r2SCAN meta-GGA gives MgNi2Sb [P63/mmc] a mass density of 7.13 g/cm3, an energy relative to competing phases of 79 meV atom⁻¹, an atomisation energy per atom of 3.64 eV atom⁻¹ and a N(EF) of 0.38 per eV per atom.
rev-vdW-DF2 predicts that orthorhombic silicon diselenide has a ΔHf of -0.37 eV atom⁻¹. Experimentally, it has a formation enthalpy of -180 kJ/mol, or -0.61 eV/atom (298 K, thermochemical tables).